| Crystal | Space group | Case | Functional | Remark | Result | experimental value |
|---|---|---|---|---|---|---|
| MnIrZn2 | Fm-3m | - | r2SCAN+SOC | - | Mn orbital moment for magnetization along [1 1 −1] 0.036 μ_B; Mn orbital moment for magnetization along [1 −1 0] 0.040 μ_B | - |
| orthorhombic ErVO3 | - | - | HSE06 hybrid DFT | 4f moments left out | largest magnitude of the magnetisation integrated over one V-centred atomic sphere 1.52 μ_B | ordered moment 1.47 μB (single crystal, for V, 6 K, single-crystal neutron diffraction) |
| wurtzite-derived Mg2PN3 | - | negative charge carriers (e⁻) | PBEsol on HSE06 bands | - | charge-carrier drift mobility μ at a temperature of 300 K 170 cm²/(V s); weighted mobility (T = 300 K) 43 cm²/(V s); diffusion coefficient D at 300 K 4.4 cm²/s; τ_m(300 K) 39 fs; acoustic phonon contribution to resistivity (to the nearest 5%) 35 | - |
| HfPd3Pt4 | Immm | - | r2SCAN meta-GGA | - | EFG tensor eigenvalue V_zz for Hf 8.05 ×10²¹ V/m²; EFG asymmetry parameter η at the Hf site 0.39; magnitude of the Hf quadrupole coupling constant 656 MHz; max. NQR freq. (Hf) 138 MHz | - |